DFT results

DD-r2SCANH gives nitrogen incorporated on the oxygen sublattice (site 1 of 3) in monoclinic double perovskite MgLa2HfO6 (substitution level 1/24) (remark: doubtful) a calculated maximum gap around the Fermi energy of 3.493 eV.
DFT (PBEsol) gives neutral antisite lead on the iodine sublattice (site 1 of 3) in Pb4AsI5 (P-1, triclinic) (30-atom supercell, referenced to the pure elements) (remark: doubtful) a formation enthalpy of 2.79 eV.
r2SCAN+D3(BJ)-ATM gives antimony incorporated on the tellurium sublattice (4-fold site) in K6InTe4Cl (P6_3mc, hexagonal) (substitution level 1/8) a ΔE_sub of 2.31 eV.
optB88-vdW predicts that the (111) surface of Rh6Al2B (Fm-3m) (18.0 Å film) (remark: doubtful: it includes the strain energy of another functional's geometry) has a surface energy per unit area of 2.03 J m⁻².
r2SCAN+rVV10 gives Ta2NbCN2 (P3m1, trigonal) an electronic DOS in a window of about ±0.4 eV centered on the Fermi energy of 0.405 states/eV per atom.
DFT (PBEsol) gives a (101) surface slab of BaPt4Al4 (thickness t ≈ 8 Å (ordered-cell indices), Zn substitution at the outermost Al sites) (remark: doubtful) an electronic DOS in a window of about ±0.2 eV centered on the Fermi energy of 0.506 states/eV per atom.
DFT (r2SCAN) gives selenium incorporated on the tellurium sublattice (next to 4 Pb and 2 Sn) in Pb3SnTe4 (Cmmm, orthorhombic) (substitution level 1/16) (remark: doubtful: the cells may differ in a second way, such as a distortion that only some of them made, so their differences needn't come from the stated change) a lattice constant a of 9.241 Å, a length of lattice vector b of 12.95 Å, a c lattice constant of 4.568 Å, an average nearest-neighbor distance at the 6-coordinate dopant site of 3.175 Å and a volume change per atom of -0.241 %.
optB88-vdW gives a neutral lithium-site vacancy in O3-LiMoO2 (supercell size: 28 atoms) (remark: doubtful: a reported test of magnetic order or of stability may not show what is said of it) an electronic DOS in a window of about ±0.4 eV centered on the Fermi energy of 0.345 states/eV per atom.
DFT (PBEsol) predicts that Sb4Te3 (R-3m, rhombohedral) has a mean atomic volume of 30.9 A^3/atom.
DFT (LDA) gives the (10-10) Ti2GaC MAX phase surface (P6_3/mmc, hexagonal) (5.3 Å slab) (remark: doubtful: it includes the strain energy of another functional's geometry) a surface energy per unit area of 2.84 J m⁻².
TASK predicts that a (010) surface slab of SrWO4 (thickness t ≈ 12 Å (ordered-cell indices), S substitution at the outermost O sites) has an EA of 4.17 eV.
DFT (r2SCAN) predicts that the (110) Hf3Au5 surface (P4/mmm, tetragonal) (12.4 Å slab) has a workfunction of 4.47 eV.
rMS-RPBEl gives a neutral Cu interstitial in Na2MnSnSe4 (P-4) (32-atom cell) (remark: doubtful) a net μ_spin per cell of 0.333 Bohr magnetons and a largest local spin magnetic moment μ_spin of 4.343 Bohr magnetons.
TPSS predicts that Y2Sb4O8BrCl (I4/mmm, tetragonal) has a formation enthalpy of -2.11 eV per atom.
EAM (force field) predicts that the (100) AgCu3 surface (P4/nmm, tetragonal) (8.2 Å slab) has a surface energy per unit area of 1.27 J m⁻².
DFT (PBEsol) gives neutral antisite palladium on the platinum sublattice (site 4 of 4) in Pt9Pd2Sb (P4/mmm, tetragonal) (supercell size: 24 atoms) an electronic DOS in a window of about ±0.4 eV centered on the Fermi energy of 1.184 states/eV per atom.
hybrid DFT (HSE06) gives the (100) surface of CaCo2BP (I4mm) (7.2 Å film) an electronic DOS in a window of about ±0.2 eV centered on the Fermi energy of 0.362 states/eV per atom.
optPBE-vdW predicts that indium incorporated on the gold sublattice in Ba2MgAu6Si (R-3m, rhombohedral) (substitution level 1/18) has an electronic DOS in a window of about ±0.4 eV centered on the Fermi energy of 0.424 states/eV per atom.
DFT (r2SCAN) predicts that the (100) Pt8Ni surface (I4/mmm, tetragonal) (4.1 Å slab) has a magnetic moment of 0.65 μB per atom.
DFT (PBEsol) predicts that tantalum incorporated on the zirconium sublattice (next to 6 Hf and 6 Zr) in HfZr2 (P-62m, hexagonal) (substitution level 1/24) has an electronic DOS in a window of about ±0.4 eV centered on the Fermi energy of 1.138 states/eV per atom.
DFT (LDA) gives arsenic incorporated on the iridium sublattice in A15 Nb3Ir (substitution level 1/8) (remark: doubtful: it includes the strain energy of another functional's geometry) a ΔE_sub of 0.29 eV.
DFT (PBEsol) gives Ag3Au3Sn4Sb4 (P-1, triclinic) (remark: doubtful: a label or description may not fit the structure that was computed) an alloy formation enthalpy from the C2/m parent compounds Au3Sn2Sb2 and Ag3Sn2Sb2 of 0.339 meV/atom.
DFT (r2SCAN) predicts that the (100) AgCu7 surface (I4/mmm, tetragonal) (5.5 Å slab) has a workfunction of 4.55 eV.
r2SCAN+rVV10 gives the (10-10) surface of ZrNi2Si (P63/mmc) (6.8 Å film) a workfunction of 3.78 eV.
evGW0@r2SCAN gives a neutral sulfur-site vacancy (site 2 of 3) in Mo2S3Se (Pmc2_1, orthorhombic) (supercell size: 24 atoms) a calculated maximum gap around the Fermi energy of 0.713 eV and a calculated HOMO-LUMO gap of 0.713 eV. Experimentally, Mo2S3Se (alloy, P63/mmc) has an optical gap of 1.79 eV (1 layer, photoluminescence).
DFT (PBEsol) gives Sr2Cu2Zn (Immm, orthorhombic) a lowest zone-centre optic mode frequency (negative when imaginary) of 83.16 cm^-1.
DFT (r2SCAN) gives zinc incorporated on the silver sublattice in AgCuGa4 (P4/mmm, tetragonal) (substitution level 1/4) an electronic DOS in a window of about ±0.4 eV centered on the Fermi energy of 0.280 states/eV per atom.
r2SCAN+rVV10 predicts that sulfur incorporated on the oxygen sublattice (site 2 of 2) in Mg2VO3 (Immm, orthorhombic) (substitution level 1/18) has a calculated maximum gap around the Fermi energy of 2.036 eV and a calculated HOMO-LUMO gap of 2.036 eV.
hybrid DFT (HSE06) gives a neutral oxygen-site vacancy (next to 2 Na and 2 Zn) in KNaZn3O4 (Cm, monoclinic) (27-atom supercell, referenced to the pure elements) (remark: doubtful: it includes the strain energy of another functional's geometry) a formation enthalpy of 4.24 eV.
TASK predicts that magnesium incorporated on the strontium sublattice (8-fold site) in Sr3WO6 (P2_1/c, monoclinic) (with 16.7% magnesium) has a calculated maximum gap around the Fermi energy of 4.141 eV and a calculated HOMO-LUMO gap of 4.141 eV.
hybrid DFT (HSE06) gives Y8GaP3Se4 (R-3m, rhombohedral) an electronic DOS in a window of about ±0.4 eV centered on the Fermi energy of 0.234 states/eV per atom.
DFT (r2SCAN) predicts that a (001) film of WPd4 (about 8 Å thick) has a workfunction of 4.86 eV.